Calculated properties

When the (110) surface of tetragonal ordered Mg$_{0.2}$Zn$_{0.8}$Zr [P4/mmm] (9.4 Å thick) is calculated with hybrid DFT (HSE06), the WF is 3.86 eV.

We ran DFT (r2SCAN) on Au incorporated on the Ag sublattice ($\mathrm{Au_{Ag}}$) in rhombohedral AgMg$_4$SrZn$_2$ [R-3m] (on 1 of 4 sublattice sites) and found that its substitution energy is -1.05 eV.

We ran DFT (r2SCAN) on the (110) surface of cubic NpTe [Fm-3m] (4.3 Å thick) and found that its surface energy σ is 0.59 J m-2.

When orthorhombic AgBa$_2$Ga$_4$Ge$_3$ [C222] is calculated with SCAN+rVV10, the density of states within about 0.4 eV of the Fermi energy is 0.342 states/eV per atom.

When monoclinic C$_4$HfMoZr$_2$ [P2/m] is calculated with DFT (r2SCAN), the cell volume per atom is 12.1 Å³ per atom.

When the (010) surface of orthorhombic MoTaW$_2$ [Imm2] (9.0 Å thick) is calculated with optB86b-vdW, the computed E$_g$ is 0.00 eV.

We ran r²SCAN+SOC on the (010) surface of orthorhombic K$_2$PdS$_2$ [Cmc2$_1$] (5.7 Å thick) (remark: doubtful: it includes the strain energy of another functional's geometry) and found that its surface energy σ is 0.39 J m-2.

When monoclinic Mo$_2$Se$_5$TeV [Cm] is calculated with HSE06+D3(BJ), the largest local magnetic moment (spin contribution) is 1.246 μB.

We ran PET-OMAD-S (machine-learned potential) on the (10-10) surface of hexagonal IrLa [P6$_3$/mmc] (7.7 Å thick) and found that its surface energy σ is 0.94 J m-2.

When a (110) thin film of CuTiZr (~9 Å thick, outermost Cu replaced by Li) is calculated with PBEsol+DMFT, the largest lasting magnetic moment of any d shell in the paramagnetic regime is 0.771 μB, the maximum instantaneous local moment of a d shell is 1.828 μB and the quasiparticle mass enhancement is 1.372.

When H4NI [P4/nmm] is calculated with HSE06+D3, the computed largest E$_g$ near the Fermi energy is 4.800 eV and the computed HOMO-LUMO gap is 4.800 eV.

When the (10-11) surface of rhombohedral Ag$_3$Ga$_3$Mg [R-3m] (12.6 Å thick) is calculated with DFT (r2SCAN) (remark: doubtful), the density of states within about 0.2 eV of the Fermi energy is 0.265 states/eV per atom.

When Ru substituting for Sn in alpha-PbO2-type SnO2 [Pbcn] (1 in 8) is calculated with HISS (remark: doubtful: differences from other cells or methods may come from unequal k-meshes, smearings or other settings), the largest local magnetic moment (spin contribution) is 1.427 μB.

When the (001) surface of ZnVO3 [P-1] (15.0 Å film) is calculated with DFT (r2SCAN), the largest local magnetic moment (spin contribution) is 0.816 μB.

When orthorhombic InS [Pnnm] is calculated with DFT (r2SCAN), the computed largest E$_g$ near the Fermi energy is 1.781 eV and the computed HOMO-LUMO gap is 1.781 eV. As measured, InS (Pnnm) has a band gap of 1.9 eV (single crystal, 300 K, optical measurements).

We ran DFT (PBEsol) on Bi incorporated on the Ge sublattice ($\mathrm{Bi_{Ge}}$) in stannite Cu$_2$GeS$_4$Zn [I-42m] (on 1 of 4 sublattice sites) and found that its computed largest E$_g$ near the Fermi energy is 0.224 eV and its computed HOMO-LUMO gap is 0.000 eV. Measurements on undoped Cu2GeS4Zn (stannite, I-42m) find a band gap of 2.25 eV (300 K, direct).

When a neutral O interstitial in TiMn2O6 [P-31m] (27-atom cell) is calculated with DFT-LDA (remark: not the ground state), the net spin magnetic moment per cell is 18 μB and the largest local magnetic moment (spin contribution) is 2.804 μB.

We ran PET-OMat-S (machine-learned potential) on Cu incorporated on the Au sublattice ($\mathrm{Cu_{Au}}$) in tetragonal AgAuCaPd [I-4m2] (on 1 of 8 sublattice sites) and found that its substitution energy is 1.02 eV.

We ran r²SCAN+D3(BJ) on monoclinic Bi$_5$S$_2$SbTe$_7$ [Cm] and found that its a-axis lattice constant is 20.88 angstrom, its b-axis lattice constant is 4.287 angstrom, its cell length c is 14.11 angstrom, its ρ is 7.171 g/cc, its mean nearest-neighbour (NN) spacing is 2.945 angstrom and its β (conventional cell) is 128.8 deg.

We ran vdW-DF3-opt1 on monazite-type BiO$_4$P and found that its computed largest E$_g$ near the Fermi energy is 3.779 eV and its computed HOMO-LUMO gap is 3.779 eV. When it is measured, the band gap is 4.49 eV (powder, diffuse reflectance).

We ran DFT (r2SCAN) on Zr incorporated on the vanadium sublattice ($\mathrm{Zr_{V}}$) (site 1 of 4) in monoclinic CaO$_{10}$V$_4$ [Pm] (on 1 of 8 sublattice sites) and found that its a-axis lattice constant is 4.652 angstrom, its b-axis lattice constant is 3.601 angstrom, its cell length c is 11.68 angstrom, its average distance from the dopant site to its nearest neighbor is 1.842 angstrom and its ΔV$_{atom}$/V$_{atom}$ is 1.754 %.

We ran DFT (r2SCAN) on Br substituting for O (6-fold site) in T′-La2CuO4 [I4/mmm] (1 in 20) and found that its density of states within about 0.4 eV of the Fermi energy is 0.098 states/eV per atom.

When the (010) surface of Al4CO4 [Cmc21] (8.6 Å film) is calculated with DFT (PBEsol), the electron affinity (EA) is 4.99 eV.

When In substituting for Zn (site 2 of 2) in ZnSbN [Cm] (1 in 10) is calculated with rVV10, the a-axis lattice constant is 8.000 angstrom, the b-axis lattice constant is 3.478 angstrom, the cell length c is 11.00 angstrom, the doped-site bond distance d$_{avg}$, averaged over the 7 nearest neighbours is 3.028 angstrom and the ΔV$_{atom}$/V$_{atom}$ is 4.199 %.

When a neutral As vacancy (site 4 of 6) in Al7PAs6 [R3m] (42-atom cell) is calculated with DFT-LDA (remark: doubtful: the moment doesn't fit the electron count, so bands are partly filled on this k-mesh), the net spin magnetic moment per cell is 0.749 μB and the largest local magnetic moment (spin contribution) is 0.242 μB.

We ran DFT (PBEsol) on the (111) surface of cubic AsFe$_3$ [Pm-3m] (6.2 Å thick) and found that its surface energy σ is 1.44 J m-2.

We ran DFT (r2SCAN) on a neutral missing Sb atom ($\mathrm{v_{Sb}}$) in hexagonal PSb$_3$Zr$_5$ [P6$_3$/mcm] (cell size N$_{atoms}$ = 36) and found that its density of states within about 0.4 eV of the Fermi energy is 0.539 states/eV per atom.

We ran DFT-LDA on the (110) surface of tetragonal FeGa$_3$Sc$_4$ [P4/mmm] (11.3 Å thick) (remark: doubtful: it includes the strain energy of another functional's geometry) and found that its surface energy σ is 1.70 J m-2.

We ran HSE12 on the (100) surface of tetragonal Ag$_2$CdS$_4$Si [I-42m] (8.3 Å thick) and found that its computed E$_g$ is 1.41 eV. In experiments on bulk Ag2CdS4Si (Pmn21), the band gap is 2.56 eV (powder, diffuse reflectance).

When rhombohedral Au$_4$GaSc$_2$Zn [R-3m] is calculated with PET-OMat-S (machine-learned potential), the formation enthalpy is -0.63 eV per atom.

When orthorhombic La$_4$N$_4$PdPt [Cmmm] is calculated with SevenNet-l3i5 (machine-learned potential), the incompressibility is 113 GPa.

We ran PET-OMat-S (machine-learned potential) on orthorhombic Bi$_2$La$_3$Sb$_2$Y [Cmmm] and found that its transverse acoustic velocity v$_T$ in polycrystalline form is 1.881 km s⁻¹ and its θ$_D$ from elastic constants is 191.4 K.